DFT results

Within PET-OMAD-S (machine-learned potential), Sn2Ge3Si3 (space group P3m1) is found to have a bulk modulus of 63 GPa. Within revTPSS, FeCoPt (space group Imm2) is found to have a density of states within about 0.2 eV of the Fermi level of 1.041 states/eV per atom, a mean Fermi velocity of 2.917 10⁵ m/s, a spin polarisation near the Fermi level of -68.20 % and a largest spin moment on one atom of 2.778 μB. Within Tersoff (force field), Ge2Si (space group I-4m2) ((110) biaxial strain, ε∥ = +2%, ε⊥ = 0) (remark: without LO-TO splitting) is found to have a highest zone-center phonon of 416 cm-1. Within PBEsol+U, a sheet of V2O5 is found to have an ionization potential of 8.75 eV. Within HSE06@PBE, YAl3O6 (space group R3) (-3.6% [0001] uniaxial strain) is found to have a calculated band gap of 6.77 eV. Within WC, a two-dimensional structure of SnO is found to have a calculated smallest direct gap of 3.177 eV. TaNbN2 (space group P-6m2) (P-6m2 configuration, 50% heteroatomic pairs) was studied in DFT-PBEsol, where its density of states within about 0.4 eV of the Fermi level equals 0.192 states/eV per atom and its energy relative to the P-3m1 order with 25% unlike pairs equals -0.049 meV/atom. Hg3STe2 (space group P3m1) was studied in Stillinger-Weber (force field), where its shear modulus (Hill average) equals 16.11 GPa, its Young's modulus (Hill average) equals 43.53 GPa, its elastic constant C11 equals 71.82 GPa, its elastic constant C12 equals 38.48 GPa, its elastic constant C13 equals 35.51 GPa and its elastic constant C33 equals 76.10 GPa. RuCoPtSi6 (space group I4mm) was studied in DFT-PBE (remark: doubtful: it includes the strain energy of another functional's geometry), where its formation energy equals -0.39 eV/atom. zinc-blende TaN (space group F-43m) was studied in DFT-PBEsol (remark: without LO-TO splitting), where its highest zone-center phonon equals 412 cm-1. dolomite (CaMgC2O6) (-1.2% (0001) biaxial strain) was studied in DFT-PBEsol, where its lattice constant a equals 4.761 Å, its lattice constant c equals 16.07 Å, its density equals 2.913 g/cm³, its mean distance to the nearest neighbour equals 1.475 Å, its shortest distance from Ca to its first shell of neighbours equals 2.354 Å and its longest distance from Ca to its first shell of neighbours equals 2.354 Å. In experiments on unstrained CaMgC2O6 (dolomite, R-3), a = 4.806, c = 16.006 Å and the density is 2.87 g/cm³ (specific gravity). Within MACE-MPA-0 (machine-learned potential), InScO3 (space group R32) is found to have a shear modulus (Hill average) of 68.53 GPa, a Young's modulus (Hill average) of 179.9 GPa, an elastic constant C11 of 270.1 GPa, an elastic constant C12 of 133.6 GPa, an elastic constant C13 of 104.8 GPa and an elastic constant C33 of 226.3 GPa. rock-salt AgBr (space group Fm-3m) was studied in GW (G₀W₀@PBE), where its calculated band gap equals 1.83 eV. Experiment gives it a band gap of 2.68 eV (4.2 K, analysis of the indirect optical absorption edge). SrNi2Ga2O7 (space group C2/c) was studied in PBE+U, where its magnetic moment equals 0.00 μB/atom. A sheet of MoSe2 (-1.2% uniaxial strain in its plane, at right angles to a shortest lattice vector) was studied in GFN1-xTB (tight binding) (remark: without LO-TO splitting), where its highest zone-center phonon equals 304 cm-1. GaAlAsSb (space group P3m1) (-1% biaxial strain in the (0001) plane) was studied in DFT-PBE, where its volume equals 26.6 Å³/atom. Within GFN1-xTB (tight binding), Ti2NbVN4 (space group C2/m) (+3.6% (001) biaxial strain) is found to have a volume of 8.6 Å³/atom. BaSnS2 (space group P21/c) was studied in DFT (LDA), where its lattice constant a equals 5.994 Å, its lattice constant b equals 11.87 Å, its lattice constant c equals 6.144 Å, its density equals 4.907 g/cm³, its mean distance to the nearest neighbour equals 2.666 Å and its β of the conventional cell equals 97.59 °. In experiments on it, a = 6.092, b = 12.162, c = 6.246 Å (monoclinic, P21/c setting, powder XRD, on the paper's own axes) and the density is 4.6298 g/cm³ (monoclinic, X-ray density). Within DFT (LDA), SnTe (space group Fm-3m) (same cell size and shape as GeTe) is found to have an elastic constant C11 of 278.6 GPa, an elastic constant C12 of 19.90 GPa, an elastic constant C44 of -1.15 GPa, a shear modulus (Hill average) of 30.55 GPa, a Young's modulus (Hill average) of 83.05 GPa and a Poisson's ratio (Hill average) of 0.359. Within DFT-PBE, Li2BiSbO6 (space group R3) is found to have an electron effective mass of 0.44 m_e. Within SevenNet-0 (machine-learned potential), AuInZr2O6 (space group Pmm2) is found to have a volume of 14.2 Å³/atom. Within DFT-PBEsol, In2Ga3P5 (space group R3m) is found to have a calculated smallest direct gap of 0.781 eV. As measured, Ga0.6In0.4P (alloy, F-43m) has a band gap of 1.85 eV (approximate; 30-35 nm film made by In ion implantation of GaP(111) and annealing). Within DFT (r2SCAN), TaNbCN (space group P4/mmm) (-2.4% biaxial strain in the (100) plane) is found to have a volume of 10.6 Å³/atom. Within SevenNet-0 (machine-learned potential), orthorhombic La2TiO5 (+2% (010) biaxial strain) is found to have an energy relative to the unstrained cell of 6.161 meV/atom and a mean in-plane stress, positive in tension of 3.074 GPa. A two-dimensional structure of Cs2Se was studied in DFT (LDA), where its mean in-plane Young's modulus of the sheet equals 9.76 N/m. Within DFT-PBEsol, Zn2SSe (space group R3m) (P = 1 GPa) is found to have a lattice constant a of 3.865 Å, a lattice constant c of 18.96 Å, a density of 4.909 g/cm³, a mean distance to the nearest neighbour of 2.338 Å, a shortest distance from Zn to its first shell of neighbours of 2.306 Å and a longest distance from Zn to its first shell of neighbours of 2.428 Å. CaHBr (space group P4/nmm) was studied in GW (G₀W₀@PBE), where its calculated band gap equals 6.19 eV. CuSn3O4 (space group P4/mmm) was studied in DFT-PBE, where its volume equals 17.5 Å³/atom. Within DFT-PBE, Zn3Au3Si2 (space group Pmmm) (P = 8 GPa) (remark: doubtful: the k-mesh, or the interpolation on it, may be too coarse) is found to have a density of states within about 0.2 eV of the Fermi level of 0.353 states/eV per atom. orthorhombic-I HfO2 (space group Pbca) was studied in PBE0@PBE, where its calculated smallest direct gap equals 6.583 eV. When HfO2 (phase not stated) is measured, the smallest direct gap is 5.9 eV. Within rev-vdW-DF2, SnPbSSe (space group Pm) (-2.25% [010] uniaxial strain) is found to have a longest distance from Sn to its first shell of neighbours of 2.791 Å. Within DFT-PBE, CsNaCd8Bi6 (space group Pmmm) ((001) biaxial strain, ε∥ = +1.5%, ε⊥ = 0) (remark: doubtful) is found to have an energy relative to the unstrained cell of 1.602 meV/atom.